## Sc3CoC4 (Immm), +2% biaxial strain in the (001) plane, other dimensions held
PBE results
remark: doubtful: the k-mesh, or the interpolation on it, may be too coarse
density of states N(E) averaged over approximately EF ± 0.2 eV: 0.405 states/eV per atom

## monoclinic ordered AlSe₀.₂₅S₀.₇₅ (Pm, monoclinic)
PET-OMat-S (machine-learned potential) results
shear modulus (VRH average): 17.70 GPa
VRH-averaged elastic modulus E: 44.62 GPa
Poisson's ratio (Voigt–Reuss–Hill average): 0.261
polycrystalline P-wave velocity: 4.777 km s⁻¹
shear sound speed (polycrystalline): 2.718 km s⁻¹
θD from elastic constants: 309.6 K

## MnAl (Pm-3m)
LDA results
remark: not the ground state
maximum spin magnetic moment on a single atom: 1.649 μ_B
measured: MnAl (τ, P4/mmm): ordered moment = 1.94 μB (for Mn)

## tetragonal Nd₂ZnTiO₆ (P4/mmm, tetragonal), at 15 GPa
MACE-MPA-0 (machine-learned potential) results
volume: 11.3 Å³/atom

## orthorhombic ordered Si₁.₅Ge₀.₅Ga (F222, orthorhombic), on the lattice of Si3GeTa2
PBE results
density of states N(E) averaged over approximately EF ± 0.2 eV: 0.446 states/eV per atom

## Pd (palladium), at 7.5 GPa
MEAM (force field) results
volume: 14.2 Å³/atom
measured: Pd (Fm-3m) at ambient pressure: volume = 14.71 Å³/atom (diffraction)

## orthorhombic ordered Ta₀.₅Nb₀.₅O₂ (Cmmm, orthorhombic), at 10 GPa
TPSS results
calculated band gap: 0.00 eV

## Pb3Se2Te (C2/m), Immm order
rev-vdW-DF2 results
calculated band gap: 0.40 eV

## orthorhombic Mn₂Fe₃ (Fmmm, orthorhombic), -2.4% uniaxial strain along [010]
PBEsol results
calculated band gap: 0.00 eV

## As (Pm-3m)
SevenNet-0 (machine-learned potential) results
volume: 20.3 Å³/atom
measured: As (R-3m): volume = 21.53 Å³/atom (diffraction)

## hexagonal BN (boron nitride) (P6₃/mmc, hexagonal)
PBE+rVV10L results
calculated minimum direct energy gap: 3.733 eV
measured: BN (hexagonal layered, P63/mmc): smallest direct gap = 6.36 eV (film, 300 K, photocurrent excitation spectroscopy)

## monoclinic SnGe₂SiS₅ (Cm, monoclinic)
PBE results
calculated band gap: 0.64 eV

## Al2NP (P-6m2)
LDA results
directional harmonic mean hole mass ⟨1/mh*⟩⁻¹: 1.359 m0

## trigonal ordered Sn₀.₅Si₁.₅GeC (P3m1, trigonal)
GFN1-xTB (tight binding) results
lowest optical phonon frequency at Γ (imaginary shown as negative): 31.53 1/cm

## orthorhombic VSi (Cmmm, orthorhombic)
PBE results
lowest optical phonon frequency at Γ (imaginary shown as negative): -74.46 1/cm

## rhombohedral Cu₃TeS₃Cl (R3m, rhombohedral)
HSE06 results
calculated minimum direct energy gap: 1.858 eV

## cubic HfN (hafnium nitride) (Fm3̄m, cubic), on the lattice of NbN
PET-OMAD-S (machine-learned potential) results
remark: without LO-TO splitting
highest Γ-point phonon frequency: 597 1/cm

## cubic Rb₂TlScCl₆ (Fm3̄m, cubic)
PBE results
volume: 34.4 Å³/atom

## Pt2MnSe3 (P-3m1)
PBEsol results
total magnetic moment per atom: 0.76 Bohr magnetons per atom

## monoclinic LuAlO₃ (LuAP) (C2/m, monoclinic)
HSE06@PBE results
calculated minimum direct energy gap: 6.045 eV

## monoclinic ordered In₀.₂₅Ga₀.₅Al₀.₂₅As (Pm, monoclinic)
PBEsol results
mass per unit volume: 5.019 g/cm^3
average nearest-neighbor distance: 2.474 Å
lattice parameter along the a axis: 5.759 Å
b lattice parameter: 4.080 Å
c: 8.179 Å
conventional unit cell angle β: 90.04 °

## double perovskite Na₂LiAlH₆, +2% uniaxial strain along [110]
PBEsol results
remark: without LO-TO splitting
highest Γ-point phonon frequency: 1634 1/cm

## orthorhombic ZrMoSi₂ (Pmmm, orthorhombic)
PET-OMAD-S (machine-learned potential) results
lowest optical phonon frequency at Γ (imaginary shown as negative): -150.2 1/cm

## CsLiCoF4 (P4/mmm), at 3 GPa
r2SCAN results
volume: 15.0 Å³/atom

## Se (C2/m), at 4.5 GPa
r2SCAN results
lattice parameter along the a axis: 6.661 Å
b lattice parameter: 3.725 Å
c: 5.175 Å
mass per unit volume: 6.130 g/cm^3
average nearest-neighbor distance: 2.626 Å
minimum first-shell coordination distance d_min of Se: 2.607 Å
measured: Se (phase not stated) at ambient pressure: density = 4.79 g/cm³ (at STP)

## LiO₄Br, two-dimensional structure
LAK results
electron affinity (EA): 4.49 eV

## monoclinic Hf₂ZrCN₂ (C2, monoclinic), C2 order
PBEsol results
mass per unit volume: 11.45 g/cm^3
average nearest-neighbor distance: 2.256 Å
lattice parameter along the a axis: 5.577 Å
b lattice parameter: 9.663 Å
c: 5.576 Å
conventional unit cell angle β: 109.5 °

## CdI2-type tin diselenide, +1% uniaxial strain along [1-100]
PBE+D3 results
volume: 26.6 Å³/atom
measured: unstrained SnSe2 (P-3m1): volume = 25.74 Å³/atom (diffraction)

## tetragonal ordered Sr₀.₅Ca₀.₅RuO₃ (I4̄2m, tetragonal)
PBEsol results
remark: doubtful: it includes the strain energy of another functional's geometry
heat of formation: -1.98 eV per atom

## Cu2CdSnTe4 (I-42m), at 1.5 GPa
HSE06 results
calculated band gap: 0.65 eV

## rhombohedral W₄AlNi (R3̄m, rhombohedral)
PBEsol results
density of states N(E) averaged over approximately EF ± 0.2 eV: 0.508 states/eV per atom

## orthorhombic RhCu₂Al₃ (Fmm2, orthorhombic), at 10 GPa
SCAN results
density of states N(E) averaged over approximately EF ± 0.2 eV: 0.245 states/eV per atom